{"formula": "InSb-IV", "sg": "Cmcm", "case": "uniaxial strain ε = +2.4% along [100]", "xc": "optPBE-vdW", "remark": "without LO-TO splitting", "highest Γ-point phonon frequency [cm⁻¹]": 150, "measured": "unstrained InSb (zincblende, F-43m): highest zone-centre phonon = 179.6 cm⁻¹ (300 K, polarized micro-Raman)"}
{"formula": "K2S2O5", "sg": "P21/m", "xc": "PET-MAD-S 1.6+D3(BJ) (machine-learned potential)", "remark": "without LO-TO splitting", "highest Γ-point phonon frequency [cm⁻¹]": 1154}
{"formula": "ordered In0.5Al0.5Sb", "sg": "P-4m2", "case": "-0.8% biaxial strain parallel to (001)", "xc": "PET-MAD-S 1.6+D3(BJ) (machine-learned potential)", "remark": "without LO-TO splitting", "highest Γ-point phonon frequency [cm⁻¹]": 327}
{"formula": "Zr5TiN6", "sg": "P-3m1", "xc": "PBEsol", "remark": "without LO-TO splitting", "highest Γ-point phonon frequency [cm⁻¹]": 542}
{"formula": "HfZr2N2", "sg": "Immm", "xc": "PET-MAD-S 1.6 (machine-learned potential)", "remark": "without LO-TO splitting", "highest Γ-point phonon frequency [cm⁻¹]": 520}
{"formula": "ordered Ga0.5In0.5S", "sg": "R3m", "xc": "PET-OMat-S (machine-learned potential)", "remark": "without LO-TO splitting", "highest Γ-point phonon frequency [cm⁻¹]": 296}
{"formula": "CuSnAsTe", "sg": "R3m", "xc": "PET-MAD-S 1.6 (machine-learned potential)", "remark": "without LO-TO splitting", "highest Γ-point phonon frequency [cm⁻¹]": 219}
{"formula": "Cs3Ag2Cl2Br3", "sg": "I4/mmm", "case": "uniaxial strain ε = +2% along [110]", "xc": "r2SCAN", "remark": "without LO-TO splitting", "highest Γ-point phonon frequency [cm⁻¹]": 193}
{"formula": "PbMg2ZnSe4", "sg": "Pm", "xc": "HSE06", "remark": "without LO-TO splitting", "highest Γ-point phonon frequency [cm⁻¹]": 288}
{"formula": "Ag5Sn", "sg": "P-62m", "case": "+2% (0001) biaxial strain, out-of-plane dimension fixed", "xc": "PET-OMat-S (machine-learned potential)", "remark": "without LO-TO splitting", "highest Γ-point phonon frequency [cm⁻¹]": 133}
{"formula": "ZnSiN2", "sg": "R-3m", "xc": "PET-MAD-S 1.6 (machine-learned potential)", "remark": "without LO-TO splitting", "highest Γ-point phonon frequency [cm⁻¹]": 793}
{"formula": "FeIn", "sg": "P6/mmm", "xc": "HISS", "remark": "without LO-TO splitting", "highest Γ-point phonon frequency [cm⁻¹]": 261}
{"formula": "BaAg2MoS4", "sg": "I222", "xc": "r2SCAN", "remark": "not the ground state; without LO-TO splitting", "highest Γ-point phonon frequency [cm⁻¹]": 379}
{"formula": "c-BN", "case": "uniaxial strain ε = +1.2% along [001]", "xc": "r2SCAN", "remark": "without LO-TO splitting", "highest Γ-point phonon frequency [cm⁻¹]": 1034, "measured": "unstrained BN (zinc blende (cubic), F-43m): highest zone-centre phonon = 1056 cm⁻¹ (Raman scattering)"}
{"formula": "ZnZr3", "sg": "Cmcm", "xc": "PBEsol", "remark": "without LO-TO splitting", "highest Γ-point phonon frequency [cm⁻¹]": 204}
{"formula": "CsF2", "sg": "I4/mmm", "case": "+3.6% shear strain between [110] and [001]", "xc": "HSE06", "remark": "doubtful: the cell may not be fully relaxed; without LO-TO splitting", "highest Γ-point phonon frequency [cm⁻¹]": 305}
{"formula": "Cs3Au3P2", "sg": "R-3m", "case": "uniaxial strain ε = +0.75% along [11-20]", "xc": "PBEsol", "remark": "without LO-TO splitting", "highest Γ-point phonon frequency [cm⁻¹]": 319}
{"formula": "ZnS", "sg": "P3m1", "xc": "PBEsol", "remark": "without LO-TO splitting", "highest Γ-point phonon frequency [cm⁻¹]": 339, "measured": "ZnS (F-43m): highest zone-centre phonon = 277 cm⁻¹ (Raman scattering at room temperature)"}
{"formula": "LiNbO3-type ZnTiO3", "case": "uniaxial strain ε = -1.6% along [1-100]", "xc": "PBEsol", "remark": "without LO-TO splitting", "highest Γ-point phonon frequency [cm⁻¹]": 772}
{"formula": "infinite-layer SrCuO2", "case": "sheared by +6.75% between the [110] and [001] axes", "xc": "PET-OMAD-S (machine-learned potential)", "remark": "without LO-TO splitting", "highest Γ-point phonon frequency [cm⁻¹]": 509, "measured": "unstrained SrCuO2 (Cmcm): highest zone-centre phonon = 580 cm⁻¹ (single crystal, polarized far-infrared reflectivity fit)"}
{"formula": "Y3Fe2Hg", "sg": "P4/mmm", "xc": "HISS", "remark": "not the ground state; doubtful; without LO-TO splitting", "highest Γ-point phonon frequency [cm⁻¹]": 184}
{"formula": "RuAl2", "sg": "Pnma", "xc": "PET-OMAD-S (machine-learned potential)", "remark": "without LO-TO splitting", "highest Γ-point phonon frequency [cm⁻¹]": 431}
{"formula": "CMo2", "sg": "P-3m1", "case": "+1.5% biaxial strain parallel to (10-10)", "xc": "AM05", "remark": "without LO-TO splitting", "highest Γ-point phonon frequency [cm⁻¹]": 633}
{"formula": "Nb2Si", "sg": "I4/mcm", "xc": "PBEsol", "remark": "without LO-TO splitting", "highest Γ-point phonon frequency [cm⁻¹]": 421}